Formula, Symmetry, Case, measured, Theory, Volume [Å3/atom]
ordered Al0.625Ga0.375N, P-4, -, -, PBE+D4, 10.8
C54 TiSi2, Fddd, -1% biaxial strain in the (001) plane, unstrained TiSi2 (Fddd): volume 14.14 Å³/atom (diffraction), MACE-MPA-0 (machine-learned potential), 13.8
YInN2, P4/nmm, -, -, PBE, 14.0
AgBiSeTe, R3m, -, -, PBE+D3(BJ), 32.7
wurtzite aluminum arsenide, P6_3mc, -, AlAs (F-43m): volume 22.67 Å³/atom (diffraction), PET-OMAD-S (machine-learned potential), 22.9
LiMg, P4/mmm, -, -, PW91, 20.4
La2ScAlO6, P4/mmm, pressurized to 6 GPa, -, MACE-MPA-0 (machine-learned potential), 11.9
RuPdNi2Si8, P4/mmm, -, -, PET-OMat-S (machine-learned potential), 14.4